formula  symmetry  expt.  theory  remark  result
full-Heusler SnPd2Sc  -  volume = 17.19 Å³/atom (diffraction)  OFR2  -  atomic volume 17.2 A^3/atom
BaNaAs  P-6m2, No. 187  -  LDA  without LO-TO splitting  highest Γ-point phonon frequency 243 1/cm
ZnNb2Hf2  I4/mmm, No. 139  -  HSE12+SOC  -  N(E) within ~0.4 eV of EF 0.741 states/eV per atom
GaRhTiMg  F-43m, No. 216  -  r²SCAN  -  elastic stiffness coefficient c44 102.6 GPa; Poisson's ratio (Hill) 0.330